DFT results

GaInSeTe in R3m, no. 160 / GW (G0W0@PBE) / calculated band gap Eg: 0.00 eV
GaAlNa in P4/nmm, no. 129 / DFT (PBEsol) (remark: doubtful) / density of states N(E) averaged over approximately EF ± 0.2 eV: 0.376 states/eV per atom
macedonite (TiPbO3), ε_biax = +2% in the (110) plane / optB88-vdW (remark: doubtful) / conduction-band effective mass: 0.88 m_0
ZrSiO4 in P21/m / DFT (PBE) / volume per atom: 11.2 Å3/atom [experimental value: ZrSiO4 (I41/amd): volume = 10.91 Å³/atom (diffraction)]